Calculated properties

compound, symmetry, case, lab value, theory, remark, result
FeO2Cl, "C2/m, No. 12", -, -, PBEsol, doubtful, cell volume per atom 12.2 A^3/atom
rubidium aluminum phosphide RbAlP, "C2/m, No. 12", +0.8% uniaxial strain along [010], -, r²SCAN, -, cell volume per atom 26.0 A^3/atom
francium rubidium sodium antimonide FrRbNaSb, "P-3m1, No. 164", -, -, r²SCAN, -, electron effective mass 0.14 m0
intermetallic MnFe5Ga4, "P4/mmm, No. 123", -, -, HISS, doubtful: it relaxed to a cell whose proportions differ from the given one's by over 8%, "near-Fermi-level density of states (DOS, window half-width ≈ 0.2 eV) 0.198 states/eV per atom; spin polarization near EF 12.01 %; maximum atom-resolved spin moment 4.193 μB"
indium gallium aluminum phosphide In4Ga2AlP7, "R3m, No. 160", -0.5% uniaxial strain along [1-100], -, PET-MAD-S 1.6 (machine-learned potential), -, cell volume per atom 23.3 A^3/atom
Sr2SnO4, P42/ncm, +1.2% biaxial strain in the (001) plane, "unstrained Sr2SnO4 (Cmce): optical gap = 4.6 eV (roughly, at an unstated temperature, by optical absorption)", LC-ωPBE, -, theoretical Eg^dir 9.947 eV
ordered Ge0.5Si2.5C, "Pm, No. 6", -, -, WC, "doubtful: the k-mesh, or the interpolation on it, may be too coarse", "near-Fermi-level density of states (DOS, window half-width ≈ 0.2 eV) 0.202 states/eV per atom"
zirconium silicide Zr2Si, "P63/mmc, No. 194", -, Zr2Si (I4/mcm): formation enthalpy = -208.36 kJ/mol (298 K), HSE06, doubtful: it includes the strain energy of another functional's geometry, formation enthalpy -0.66 eV per atom
cadmium tungsten molybdenum nitride Cd2WMoN4, "P-6m2, No. 187", -, -, SevenNet-0 (machine-learned potential), doubtful: it relaxed to a cell whose proportions differ from the given one's by over 8%, cell volume per atom 11.8 A^3/atom
barium iron tin oxide Ba3FeSn2O9, "P-3m1, No. 164", -1.6% uniaxial strain along [11-20], -, PBEsol, -, "near-Fermi-level density of states (DOS, window half-width ≈ 0.4 eV) 0.160 states/eV per atom; spin polarization near EF 6.96 %; maximum atom-resolved spin moment 3.152 μB; E_strain 2.296 meV per atom; σ_uniaxial (tensile > 0) -3.260 GPa"
Tl2IrBr5, P4/mmm, -, -, LDA, -, formation enthalpy -0.79 eV per atom
NiAlAsSe, "R3m, No. 160", on the lattice of ZnAlAsSe, -, BEEF-vdW, -, "near-Fermi-level density of states (DOS, window half-width ≈ 0.2 eV) 0.863 states/eV per atom; mean carrier speed at the Fermi energy 2.858 10⁵ m/s; spin polarization near EF -29.79 %; maximum atom-resolved spin moment 0.801 μB"
Ca3In3Sn2VO14, "P321, No. 150", -, -, LDA+U, -, theoretical Eg^dir 1.774 eV
Lu2SiSe, "R-3m, No. 166", -, -, PBEsol, -, cell volume per atom 22.1 A^3/atom
intermetallic Ru2NiCuAl2, "P4mm, No. 99", +0.5% uniaxial strain along [100], -, r²SCAN, -, "near-Fermi-level density of states (DOS, window half-width ≈ 0.4 eV) 0.819 states/eV per atom; E_strain 0.118 meV per atom; σ_uniaxial (tensile > 0) 0.712 GPa"
potassium lithium niobium sulfide KLiNb2S6, "R3, No. 146", +2% biaxial strain in the (10-10) plane, -, r²SCAN, -, c-axis lattice parameter 23.70 Å; density 2.632 g/cm³; mean distance to the closest neighbouring atom 2.450 Å; shortest K–neighbor distance in the first coordination shell 3.289 Å; largest K–ligand distance in the first coordination shell 3.326 Å; strain perpendicular to the (10-10) plane -0.759 %
intermetallic RuCu8, "I4/mmm, No. 139", -, -, OFR2, doubtful: it includes the strain energy of another functional's geometry, formation enthalpy 0.14 eV per atom
Ag2AlSbSe4, "Cmme, No. 67", -, -, r²SCAN, -, formation enthalpy -0.35 eV per atom
yttrium lanthanum oxide YLa3O6, "R-3, No. 148", -, -, vdW-DF, doubtful: it includes the strain energy of another functional's geometry, formation enthalpy -3.61 eV per atom
LaTlS2, R-3m, P2/m order with 50% unlike pairs, -, PBEsol, -, energy difference ΔE with respect to the R-3m ordered configuration 0.000 meV per atom
intermetallic Y2W, "I4/mmm, No. 139", -, -, HSE06, -, lowest Γ-point phonon frequency excluding acoustic modes (imaginary reported as negative) 99.49 1/cm
LaCoNb2O7Br, P4/mmm, -1.5% biaxial strain in the (001) plane, -, PBEsol+DMFT, -, largest lasting magnetic moment of any d shell in the paramagnetic regime 2.831 μB; largest instantaneous d-electron local moment 2.868 μB
Y2Cu2In, P4/mbm, +1.6% uniaxial strain along [110], -, optB88-vdW, -, "near-Fermi-level density of states (DOS, window half-width ≈ 0.2 eV) 0.797 states/eV per atom"
intermetallic Ti6IrBi, "Pm-3, No. 200", -, -, r2SCAN+SOC, -, "near-Fermi-level density of states (DOS, window half-width ≈ 0.2 eV) 0.999 states/eV per atom"